First-principles data

Ta2Sn (I4/mmm) by r2SCAN → elastic Debye temperature 316.9 K
Al4N3As (Cm) by MS-B86bl → formation energy -0.76 eV per atom
Pt2FeNi2Si2 (C2/m), spins 120° spiral by r2SCAN → largest spin moment on one atom 2.754 μB
Ba2TiSnO6 (P4/mmm) by LDA → calculated band gap 1.79 eV
lanthanum cobaltite (LaCoO3) (P4/mbm) by r2SCAN → volume 11.0 Å³ per atom [experiment: LaCoO3 (Pm-3m): volume = 11.15 Å³/atom (diffraction)]
Ca3PBrCl2 (P4/mmm) by PET-MAD-S 1.6+D3(BJ) (machine-learned potential) → formation energy -2.31 eV per atom
URh2Ga2 (Fmmm) by PBEsol → density 11.39 g/cm³, mean distance to the nearest neighbour 2.568 Å, lattice constant a 5.846 Å, lattice constant b 5.858 Å, lattice constant c 9.931 Å, mean distance from the Ga site to its 5 nearest neighbours 2.428 Å
LaPd3Ge (Imma) by PBEsol (remark: without LO-TO splitting) → highest zone-center phonon frequency 285 cm⁻¹
SnGe2C3Si2 (P1) by HSE06 → formation energy 0.40 eV per atom
CoRh3Sb4P4 (P1) by r2SCAN → volume 17.9 Å³ per atom
Ag2MgCl2Br2 (Cmmm) by SevenNet-0+D3(BJ) (machine-learned potential) → volume 24.5 Å³ per atom
Mo4SiC2P (P-6m2) by SCAN → calculated band gap 0.00 eV
In2BiAs (P-4m2) by PBEsol+D3 → lowest optical phonon at the zone centre (negative if imaginary) 26.35 cm⁻¹
RuNi2Pt2Pd (P4/mmm), +1% biaxial strain in the (001) plane by r2SCAN (remark: doubtful) → net magnetic moment 0.26 μB per atom
Au3Cu4In2 (C2/m) by AM05 → calculated band gap 0.00 eV
Cd3BeSeTe3 (P3m1) by evGW0@r²SCAN → calculated band gap 1.72 eV